DFT results

| compound | symmetry | lab value | method | volume per atom [Å³/atom] |
|---|---|---|---|---|
| Pt3HfSe6Te2 | P3m1, trigonal | - | SCAN+rVV10 | 23 |
| Ir3Nb | P6_3/mmc, hexagonal | Ir3Nb (Pm-3m): volume 14.75 Å³/atom (diffraction) | rVV10 | 16 |